Calculated properties

[r2SCAN meta-GGA] Gd2Ru2In (Immm, orthorhombic): magnetic moment = 2.83 μB/atom
[r2SCAN meta-GGA] CoFeS2 (I-42d, tetragonal): magnetic moment = 0.00 μB/atom
[DFT (PBEsol)] RbLi2SbS4 (I-42m): magnetic moment = 0.00 μB/atom
[PBE0] LiBF4 (Pmn21, orthorhombic): magnetic moment = 0.00 μB/atom
[r2SCAN meta-GGA] LiOsN2 (P63/mmc): magnetic moment = 0.00 μB/atom
[DFT (PBE)] Cu2AlBS4 (I-4, tetragonal): magnetic moment = 0.00 μB/atom
[r²SCAN+rVV10] BiThTe (P4/nmm, tetragonal): magnetic moment = 0.00 μB/atom
[HSE06 hybrid DFT] Sr2TiReO6 (P4/mmm, tetragonal): magnetic moment = 0.00 μB/atom
[r2SCAN meta-GGA] TiGe2O6 (Pnnm, orthorhombic): magnetic moment = 0.00 μB/atom
[r2SCAN meta-GGA] RbMgHfF7 (Cmcm, orthorhombic): magnetic moment = 0.00 μB/atom
[r2SCAN meta-GGA] EuMg2Bi2 (P-3m1): magnetic moment = 0.00 μB/atom [experimental value: saturation moment per atom 1.36 μB (trigonal CaAl2Si2-type, single crystal, 2 K, SQUID magnetometry)]
[r²SCAN+rVV10] SnBr4 (P21/c, monoclinic): magnetic moment = 0.00 μB/atom